First-principles data

crystal & space group & system & measured & theory & remark & result \\
\hline
yttrium indium nitride (YIn$_{3}$N$_{4}$) & Pm-3m, no. 221 & neutral Y vacancy (V$_{\mathrm{Y}}$), vs. pure elements, 32 atoms/cell & - & PET-MAD-S 1.6 (machine-learned potential) & - & formation energy 10.30 eV \\
TaCo2Ga & Fm-3m & (110) surface, 6.2 Å film & - & DFT (PBEsol) & - & density of states within about 0.2 eV of the Fermi level 0.833 states/eV per atom; spin polarisation near the Fermi level -1.80 % \\
strontium indium aluminum germanide (SrInAlGe$_{2}$) & P3m1, no. 156 & Sn incorporated on the Al sublattice (Sn$_{\mathrm{Al}}$), 1 of 9 replaced & - & MACE-MPA-0 (machine-learned potential) & - & substitution energy 0.35 eV \\
calcium copper arsenide (CaCuAs) & P31m, no. 157 & neutral Cu antisite on the As site (Cu$_{\mathrm{As}}$) (next to 3 Ca and 6 Cu), vs. pure elements, 27 atoms/cell & - & DFT (LDA) & doubtful: it includes the strain energy of another functional's geometry & formation energy 2.19 eV \\
zirconium manganese aluminum silicide (Zr$_{3}$MnAl$_{3}$Si$_{2}$) & P-62m, no. 189 & - & - & DFT (r2SCAN) & - & density of states within about 0.2 eV of the Fermi level 0.420 states/eV per atom \\
ordered InCl$_{0.25}$I$_{0.75}$ & Cmmm, no. 65 & Cd incorporated on the In sublattice (Cd$_{\mathrm{In}}$) (next to 1 Cl and 5 I), 1 of 16 replaced & - & vdW-DF2 & - & net spin moment of the cell 0.951 μB; largest spin moment on one atom 0.258 μB \\
BaSr2Zn & P4/mmm & (110) surface, 5.6 Å film & - & DFT (PBEsol) & - & surface energy 0.42 J/m2 \\
lithium manganese bromide (Li$_{2}$MnBr$_{5}$) & Cm, no. 8 & - & - & r2SCAN+rVV10 & - & largest spin moment on one atom 3.853 μB \\
HMnCl$_{3}$ & P-1, no. 2 & neutral Cl vacancy (V$_{\mathrm{Cl}}$) (site 1 of 3), vs. pure elements, 30 atoms/cell & - & hybrid DFT (HSE06) & not the ground state; doubtful: it includes the strain energy of another functional's geometry & formation energy 2.54 eV \\
YPd$_{6}$Cu$_{6}$ intermetallic & C2/m, no. 12 & Au incorporated on the Pd sublattice (Au$_{\mathrm{Pd}}$) (site 3 of 3), 1 of 12 replaced & - & GAM & doubtful: it includes the strain energy of another functional's geometry & substitution energy 0.21 eV \\
yttrium platinum telluride (Y$_{2}$PtTe) & - & (11-20)-oriented slab, roughly 10 angstroms thick, using the ordered phase's crystallographic axes & - & hybrid DFT (HSE06) & - & calculated band gap 0.00 eV \\
chalcopyrite CdSiAs$_{2}$ & - & Rh incorporated on the Cd sublattice (Rh$_{\mathrm{Cd}}$), 1 of 8 replaced & undoped CdSiAs2 (chalcopyrite, I-42d): band gap = 1.6 eV (298 K) & hybrid DFT (HSE06) & doubtful & calculated widest gap near the Fermi level 0.293 eV \\
TiMo$_{5}$PtAl intermetallic & Pmm2, no. 25 & - & - & r2SCAN+SOC & - & calculated band gap 0.00 eV \\
ordered InAs$_{0.6}$P$_{0.2}$Sb$_{0.2}$ & P1, no. 1 & - & - & hybrid DFT (HSE06) & doubtful: it includes the strain energy of another functional's geometry & energy of mixing from In5As4Sb and In5P4Sb in the I-4 structure 1.084 meV/atom \\
nickel ruthenium silicide (NiRu$_{7}$Si$_{12}$) & C222, no. 21 & - & - & MACE-MPA-0 (machine-learned potential) & - & elastic Debye temperature 533.6 K \\
Sc2SeS & R3m & (11-20) surface, 7.3 Å film & - & hybrid DFT (HSE06) & - & calculated band gap 0.00 eV \\
BaMgO2 & P4/nmm & - & - & MACE-MPA-0 (machine-learned potential) & without LO-TO splitting & highest zone-center phonon 501 cm-1 \\
CsRb3Cu2P2 & Pm & - & - & DFT (r2SCAN) & - & lattice constant a 6.240 Å; lattice constant b 6.074 Å; lattice constant c 6.770 Å \\
yttrium cobalt fluoride (YCoF$_{5}$) & C2/c, no. 15 & - & - & HSE12s & - & calculated widest gap near the Fermi level 6.594 eV; calculated gap between filled and empty levels 6.594 eV; largest spin moment on one atom 2.754 μB \\
TbIr2Si2 & I4/mmm & - & - & DFT (PBEsol) & - & magnetic moment 1.19 μB/atom \\
Fe4Ni & R-3m & (10-11) surface, 6.3 Å film & - & DFT (PBEsol) & - & work function 4.46 eV \\
Gd2Ti2O7 & Fd-3m & - & band gap = 3.5 eV (cubic pyrochlore), ordered moment = 6.7 μB (for Gd, give or take 0.1, the largest, on the ordered three quarters of sites, at 0.03 K, by neutron diffraction, on a powder) & hybrid DFT (HSE06) & - & calculated widest gap near the Fermi level 4.452 eV; calculated gap between filled and empty levels 4.452 eV; largest spin moment on one atom 6.830 μB \\
SiBi$_{4}$Se$_{7}$ & P-3m1, no. 164 & Te incorporated on the Bi sublattice (Te$_{\mathrm{Bi}}$) (site 1 of 2), 1 of 12 replaced & - & r2SCAN+rVV10 & - & substitution energy 1.78 eV \\
francium ruthenium fluoride (FrRuF$_{6}$) & R-3m, no. 166 & (11-20) slab, film thickness 12.2 Å & - & hybrid DFT (HSE06) & - & electron affinity 5.82 eV \\
BaCaAg2Zn2 & P-3m1 & (11-20) surface, 4.7 Å film & - & GAM & doubtful: it includes the strain energy of another functional's geometry & surface energy 0.56 J/m2 \\
Sc$_{4}$Pd$_{2}$CuIn intermetallic & R-3m, no. 166 & (10-10) slab, film thickness 4.1 Å & - & hybrid DFT (HSE06) & - & work function 3.23 eV \\
Ca$_{4}$Sb$_{2}$S & I-42d, no. 122 & neutral Ca self-interstitial (Ca$_{\mathrm{i}}$), vs. pure elements, 28 atoms/cell & - & DFT (r2SCAN) & - & formation energy 3.27 eV \\
ordered Sn$_{0.6}$Ge$_{0.4}$SSe & Cm, no. 8 & two-dimensional structure, 1L & - & HISS & doubtful & electron affinity 5.29 eV \\
strontium niobium oxide (SrNbO$_{3}$) & R-3c, no. 167 & (11-20) slab, film thickness 8.5 Å & - & DFT (LDA) & - & density of states within about 0.2 eV of the Fermi level 0.391 states/eV per atom \\
Cu$_{3}$Al intermetallic & Immm, no. 71 & - & - & DFT (r2SCAN) & - & volume 12.1 Å³/atom \\
EuFCl & P4/nmm, no. 129 & - & - & DFT (r2SCAN) & - & largest spin moment on one atom 6.848 μB \\
MgPt$_{4}$Ni$_{2}$Pd$_{2}$ intermetallic & Imm2, no. 44 & - & - & hybrid DFT (HSE06) & doubtful & energy of mixing from MgPt4Pd4 and MgPt4Ni4 in the I4/mmm structure -49.32 meV/atom \\